Calculated properties

* trigonal selenium (No. 152): r2SCAN+rVV10 formation energy from the elements 0.00 eV per atom; vs observed: Se (amorphous, vitreous): formation enthalpy = 5 kJ/mol (298 K)
* BaSe3 (P-421m): r2SCAN+rVV10 atomic volume 28.2 Å^3/atom; vs observed: volume = 28.15 Å³/atom (diffraction)